{"compound": "Ba2Pt5Pd5", "space_group": "Cmmm", "system": "-1.5% biaxial strain in the (001) plane", "method": "DFT-PBEsol", "calculated band gap [eV]": 0.0}
{"compound": "SnGe4SSe4", "space_group": "C2/m", "system": "+1% biaxial strain in the (001) plane", "method": "DFT-PBEsol", "calculated band gap [eV]": 0.0}
{"compound": "lead strontium hafnium oxide PbSrHf2O6", "space_group": "P4mm", "method": "DFT-r2SCAN", "calculated band gap [eV]": 3.6}
{"compound": "titanium hafnium silicide TiHfSi4", "space_group": "F222", "method": "PW91", "calculated band gap [eV]": 0.0}
{"compound": "monoclinic ZrO2", "space_group": "P21/c", "method": "HSE06@PBE", "calculated band gap [eV]": 5.6, "experiment": "band gap 5.5 eV"}
{"compound": "1T-CrS2", "system": "under biaxial strain of +1.6% in the (0001) plane", "method": "rev-vdW-DF2", "calculated band gap [eV]": 0.0}
{"compound": "SiMoO5", "space_group": "Amm2", "method": "DFT (LDA)", "calculated band gap [eV]": 0.0}
{"compound": "cadmium mercury selenide Cd3HgSe4", "space_group": "P-43m", "method": "HSEsol", "calculated band gap [eV]": 1.0}
{"compound": "PrBi2O4I", "space_group": "P4/mmm", "system": "+1% axial strain along [100] at fixed cross-section", "method": "DFT-PBEsol", "calculated band gap [eV]": 0.0}
{"compound": "niobium tungsten telluride NbW3Te8", "space_group": "Pmm2", "method": "DFT-r2SCAN", "calculated band gap [eV]": 0.0}
{"compound": "NiGeC", "space_group": "F-43m", "system": "constrained to the NiSiC lattice", "method": "BLYP", "calculated band gap [eV]": 0.0}
{"compound": "scheelite-type AgTcO4", "space_group": "I4_1/a", "system": "uniaxially strained by +1% along [001]", "method": "DFT-HSE06", "calculated band gap [eV]": 2.7}
{"compound": "HfMoCN", "space_group": "P3m1", "system": "under biaxial strain of +1.5% in the (0001) plane", "method": "DFT-PBE", "calculated band gap [eV]": 0.0}
{"compound": "Sb4P3I3", "space_group": "Pm", "system": "at a pressure of 3 GPa", "method": "WC", "calculated band gap [eV]": 0.0}
{"compound": "Ga2AlSb3", "space_group": "Imm2", "system": "-2% uniaxial strain along [100]", "method": "HSE06@PBE", "remark": "doubtful: the k-mesh, or the interpolation on it, may be too coarse", "calculated band gap [eV]": 1.1}
{"compound": "LiNbO2", "space_group": "P63/mmc", "method": "GW (G₀W₀@PBE)", "calculated band gap [eV]": 2.4}
{"compound": "forsterite (Mg2SiO4)", "space_group": "Pnma", "system": "at 4.5 GPa", "method": "HSE06@PBE", "calculated band gap [eV]": 6.9, "experiment": "Mg2SiO4 (forsterite, Pnma) at ambient pressure: band gap 8.8 eV"}
{"compound": "copper cadmium tin oxide Cu2CdSnO4", "space_group": "C2/m", "method": "HSEsol", "calculated band gap [eV]": 1.4}
{"compound": "W4SeTe7", "space_group": "P3m1", "method": "rev-vdW-DF2", "calculated band gap [eV]": 0.6}
{"compound": "strontium calcium tin oxide SrCaSn2O6", "space_group": "P4/mmm", "method": "DFT-PBE", "calculated band gap [eV]": 1.2}
{"compound": "HfSiP2I2", "space_group": "Pm", "system": "at 0.5 GPa", "method": "vdW-DF2", "remark": "doubtful: the gap is so narrow that the bands may be crossed or inverted", "calculated band gap [eV]": 0.0}
{"compound": "Hg2STe", "space_group": "Cm", "system": "on the lattice of Cd2STe", "method": "DFT-r2SCAN", "calculated band gap [eV]": 0.0}
{"compound": "Sr2HfSnO6", "space_group": "I4/m", "system": "-3% biaxial strain in the (001) plane", "method": "DFT-HSE06", "calculated band gap [eV]": 6.4}
{"compound": "RuCo5 intermetallic", "space_group": "P-3m1", "system": "under biaxial strain of -1.2% in the (0001) plane", "method": "DFT-PBE", "calculated band gap [eV]": 0.0}